Task: estimate the HSE06 result for CaTiPb2O6 in P4mm.
Answer: calculated minimum vertical band gap 3.065 eV

Task: estimate the r2SCAN+rVV10 result for C$_{14}$H$_{10}$N$_{4}$O$_{4}$ in P$\bar{1}$, No. 2 (under 1 GPa).
Answer: calculated minimum vertical band gap 2.748 eV

Q: What does HSE06+D3 give for ZrPtS$_{4}$ in P2/m, No. 10 (+1% strain applied along the [001] axis)?
A: The calculated minimum vertical band gap is 1.885 eV, the hole conductivity effective mass (directional harmonic mean) is 0.587 m_0, the strain-induced change in total energy is 0.522 meV per atom and the uniaxial tensile stress (negative in compression) is 0.875 GPa.

Task: estimate the HSE06 result for Pb$_{5}$HgSe$_{6}$ in C2/m, No. 12 ((001)-plane biaxial strain: +1.5%).
Answer: calculated minimum vertical band gap 1.269 eV, strain-induced change in total energy 2.523 meV per atom and average in-plane stress (tensile positive) 0.962 GPa

Task: estimate the r2SCANh result for C$_{10}$H$_{4}$F$_{2}$O$_{2}$Te in Pnma, No. 62.
Answer: calculated minimum vertical band gap 3.653 eV

Q: What does HSE03 give for alpha-NaCoO$_{2}$ (+0.5% strain applied along the [1$\bar{1}$00] axis)?
A: The calculated minimum vertical band gap is 3.923 eV.

Q: What does HSE06+D3 give for C$_{4}$H$_{11}$NO$_{2}$Se in Pmn2$_{1}$, No. 31?
A: The calculated minimum vertical band gap is 5.807 eV and the hole conductivity effective mass (directional harmonic mean) is 1.346 m_0.

Task: estimate the HSE06+D3(BJ) result for C$_{8}$H$_{7}$ClO$_{2}$Ru in P$\bar{1}$, No. 2.
Answer: calculated minimum vertical band gap 4.014 eV

Q: What does mTASK give for Cs$_{3}$RhClF$_{5}$ in Cm, No. 8?
A: The calculated minimum vertical band gap is 2.897 eV.

Task: estimate the mBEEF result for SrMg$_{2}$As$_{2}$O$_{8}$ in R$\bar{3}$, No. 148.
Answer: calculated minimum vertical band gap 4.469 eV

Q: What does r2SCAN give for C$_{10}$H$_{6}$Cl$_{2}$N$_{2}$O$_{4}$ in P$\bar{1}$, No. 2?
A: The calculated minimum vertical band gap is 1.583 eV.

Q: What does HSE06 give for LiVRhTl in F$\bar{4}$3m, No. 216?
A: The calculated minimum vertical band gap is 0.945 eV and the hole conductivity effective mass (directional harmonic mean) is 0.443 m_0.

Task: estimate the HSE06 result for C$_{3}$H$_{6}$MoN$_{2}$O$_{6}$ in P2$_{1}$/m, No. 11 (under 4.5 GPa).
Answer: calculated minimum vertical band gap 3.808 eV

Task: estimate the HSE06 result for Sr$_{2}$Ta$_{2}$O$_{7}$ in Cmc2$_{1}$, No. 36 ((001)-plane biaxial strain: +3%).
Answer: calculated minimum vertical band gap 4.227 eV
Measurements on unstrained Sr2Ta2O7 (Cmcm) find a band gap of 4.6 eV.

Q: What does HSE06 give for Ag$_{2}$AsOF$_{5}$ in Imm2, No. 44 ((001)-plane biaxial strain: -2%)?
A: The calculated minimum vertical band gap is 3.321 eV, the 50th-percentile optical transition energy is 13.11 eV, the strain-induced change in total energy is 3.019 meV per atom and the average in-plane stress (tensile positive) is -1.170 GPa.

Task: estimate the TM result for Rb$_{2}$SrCaAsP in Pm, No. 6.
Answer: calculated minimum vertical band gap 1.340 eV